Simulation summary

## Ti3Ta3C4Si2 in P3m1, +1.5% biaxial strain in the (10-10) plane
AM05 results
average DOS within approximately ±0.4 eV of the Fermi level: 0.376 states/eV per atom

## HfTi2TaO8 in Imm2
WC results
average DOS within approximately ±0.4 eV of the Fermi level: 0.398 states/eV per atom
spin polarization near E_F: 57.59 %
maximum local spin moment: 0.473 μ_B

## InAu3O2 in Pmma, +2.25% uniaxial strain along [001]
DFT-r2SCAN results
average DOS within approximately ±0.4 eV of the Fermi level: 0.156 states/eV per atom
strain energy per atom: 0.316 meV/atom
σ_uniaxial (tensile > 0): 0.308 GPa

## TaPt2Si3 in Pmc2_1, on the lattice of VPt2Si3
DFT (LDA) results
average DOS within approximately ±0.4 eV of the Fermi level: 0.262 states/eV per atom

## Ti2Nb3VN6 in P3m1, +3% biaxial strain in the (0001) plane
DFT-PBEsol results
average DOS within approximately ±0.4 eV of the Fermi level: 0.564 states/eV per atom
strain energy per atom: 22.80 meV/atom
mean in-plane normal stress in the tension-positive convention: 12.11 GPa

## L10 PtCo
DFT-PBE results
remark: not the ground state
average DOS within approximately ±0.4 eV of the Fermi level: 1.466 states/eV per atom
maximum local spin moment: 1.556 μ_B
measured: ordered moment 1.7 μB (for Co, on a powder)

## Fe2PtPd in I4/mmm
WC results
average DOS within approximately ±0.4 eV of the Fermi level: 0.775 states/eV per atom
spin polarization near E_F: -50.07 %
maximum local spin moment: 2.993 μ_B

## VPt3SSe7 in P3m1
DFT-PBE results
average DOS within approximately ±0.4 eV of the Fermi level: 0.382 states/eV per atom
spin polarization near E_F: 56.07 %
maximum local spin moment: 1.498 μ_B

## Ta2NbC3 in C2/m
r²SCAN+SOC results
average DOS within approximately ±0.4 eV of the Fermi level: 0.300 states/eV per atom

## Pb3FeN3 in P63/m
DFT (LDA) results
average DOS within approximately ±0.4 eV of the Fermi level: 0.604 states/eV per atom

## V2PBr in Amm2, at 5 GPa
DFT-PBE results
average DOS within approximately ±0.4 eV of the Fermi level: 0.802 states/eV per atom

## AlB5Sb6 in P-6m2
DFT (LDA) results
remark: doubtful
average DOS within approximately ±0.4 eV of the Fermi level: 0.279 states/eV per atom

## TiTaNbN3 in Pmm2, -1% uniaxial strain along [001]
DFT (LDA) results
average DOS within approximately ±0.4 eV of the Fermi level: 0.430 states/eV per atom

## MgAl in Fd-3m
DFT-PBEsol results
average DOS within approximately ±0.4 eV of the Fermi level: 0.430 states/eV per atom

## Ga2InB3N6 in P3m1
PBE+D3(BJ) results
average DOS within approximately ±0.4 eV of the Fermi level: 0.218 states/eV per atom

## MoSn3S7Te in R3m
DFT-PBE results
average DOS within approximately ±0.4 eV of the Fermi level: 0.507 states/eV per atom

## Mo3ReS6Se2 in Cm
r²SCAN+D3(BJ) results
average DOS within approximately ±0.4 eV of the Fermi level: 0.258 states/eV per atom

## Zr5TiN6 in Pmmm, -3% biaxial strain in the (001) plane
DFT-r2SCAN results
average DOS within approximately ±0.4 eV of the Fermi level: 0.329 states/eV per atom
strain energy per atom: 38.04 meV/atom
mean in-plane normal stress in the tension-positive convention: -18.13 GPa

## Fe2PBr in P4mm, no spin
PBE+D3(BJ) results
average DOS within approximately ±0.4 eV of the Fermi level: 0.875 states/eV per atom

## SnMoTe4 in P2_1/m, at 2 GPa
DFT (LDA) results
average DOS within approximately ±0.4 eV of the Fermi level: 0.597 states/eV per atom

## Ag2PdSn in P3m1, at 8 GPa
DFT-r2SCAN results
average DOS within approximately ±0.4 eV of the Fermi level: 0.330 states/eV per atom

## Re4S2Se3Te3 in P3m1
DFT-r2SCAN results
average DOS within approximately ±0.4 eV of the Fermi level: 0.775 states/eV per atom

## ZrW5N6 in P-31m, -0.5% uniaxial strain along [1-100]
DFT-r2SCAN results
average DOS within approximately ±0.4 eV of the Fermi level: 0.420 states/eV per atom

## Fe2CoNi3B6 in Amm2, -2.25% biaxial strain in the (010) plane
DFT-PBEsol results
average DOS within approximately ±0.4 eV of the Fermi level: 0.503 states/eV per atom
spin polarization near E_F: -12.97 %
maximum local spin moment: 0.917 μ_B
strain energy per atom: 10.31 meV/atom
mean in-plane normal stress in the tension-positive convention: -9.323 GPa